Calculated properties

[DFT (PBEsol)] Na2HOCl (space group P21/m): static permittivity = 7.2
[SevenNet-l3i5 (machine-learned potential)] MgTiTeO6 (space group P312): lowest optical phonon at the zone centre (negative if imaginary) = 64.43 cm⁻¹
[hybrid DFT (HSE06)] WO3 (space group P4/nmm), +4.5% shear strain between [001] and [110]: theoretical band gap = 1.76 eV [measured: WO3 (P21/c): band gap 2.6 eV (n-type)]
[r2SCAN+D3(BJ)] 1T-TiS2, -2% axial strain in the [11-20] direction: volume = 18.8 Å³ per atom [measured: unstrained TiS2 (P-3m1): volume 19.14 Å³/atom (diffraction)]
[DFT (r2SCAN)] SrBi2HfO6 (space group R3), under an applied pressure of 3 GPa: volume = 15.1 Å³ per atom
[DD-r2SCANH] tetragonal AgGaS2: theoretical band gap = 2.59 eV [measured: band gap 2.55 eV (chalcopyrite)]
[r2SCAN+D3(BJ)-ATM] RbCsAuBi (space group Ama2): lowest optical phonon at the zone centre (negative if imaginary) = 26.05 cm⁻¹
[hybrid DFT (HSE06)] TlSe-type In0.5Ga0.5Te (space group I4/mcm), (110) in-plane biaxial strain of -2%: volume = 29.9 Å³ per atom
[vdW-DF3-opt2] TiV3 (space group P4/nmm): volume = 14.0 Å³ per atom
[DFT (PBEsol)] Ca2AgO6I (space group R3), uniaxial ε_[1-100] = +4.5%, ε⊥ = 0: lowest optical phonon at the zone centre (negative if imaginary) = 64.24 cm⁻¹, mean electronic relative permittivity = 3.876, long-wavelength refractive index (mean over directions) = 1.969
[optPBE-vdW] 1T-NbSe2, -0.75% axial strain in the [1-100] direction (remark: without LO-TO splitting): top optical phonon = 296 cm⁻¹
[HLE17] TiCoIrAl (space group Pmmm): theoretical band gap = 0.00 eV
[DFT (PBEsol)] Bi2GeO5 (space group Cmc21), (100) in-plane biaxial strain of +1.5%: volume = 14.7 Å³ per atom [measured: unstrained Bi2GeO5 (Cmc21): volume 14.46 Å³/atom (diffraction)]
[DFT-LDA] ordered CuIn0.5Al0.5Se0.5S1.5 (space group P1): mean electron mass = 0.11 electron masses
[MS-PBEl] InAlP2 (space group I-42d), +3% biaxial strain in the (001) plane: volume = 23.9 Å³ per atom
[GLLB-SC] BaTiN2 (space group P4/nmm) (remark: doubtful): hole mass (harmonic mean over directions) = 0.919 m_e